Within GFN1-xTB (tight binding), Si3Ge (C2/m) (remark: without LO-TO splitting) is found to have a highest Γ-point phonon frequency of 442 cm⁻¹. Experiment gives Si0.75Ge0.25 (diamond-type random alloy, Fd-3m) a highest zone-centre phonon of 502 cm⁻¹ (film, 300 K, Raman scattering).
Within SevenNet-0 (machine-learned potential), ScFe2In (Fm-3m) (remark: without LO-TO splitting) is found to have a highest Γ-point phonon frequency of 171 cm⁻¹.
D019 MoCo3 was studied in PBEsol (remark: without LO-TO splitting), where its highest Γ-point phonon frequency equals 303 cm⁻¹.
Within PBEsol, CuCo2Al3 (P4/mmm) (remark: without LO-TO splitting) is found to have a highest Γ-point phonon frequency of 387 cm⁻¹.
Within r2SCAN, Ga2Al3N5 (R3m) (remark: without LO-TO splitting) is found to have a highest Γ-point phonon frequency of 841 cm⁻¹.
Within LDA, Ca3InN (Pm-3m) (remark: without LO-TO splitting) is found to have a highest Γ-point phonon frequency of 297 cm⁻¹.
AlBAs2 (R3m) (uniaxial strain ε = -3% along [1-100]) was studied in CHGNet 0.3.0 (machine-learned potential) (remark: doubtful: it relaxed to a cell whose proportions differ from the given one's by over 8%; without LO-TO splitting), where its highest Γ-point phonon frequency equals 498 cm⁻¹.
MgCdHg3S5 (R3m) ((10-10) biaxial strain, ε = -3%) was studied in r2SCAN (remark: without LO-TO splitting), where its highest Γ-point phonon frequency equals 371 cm⁻¹.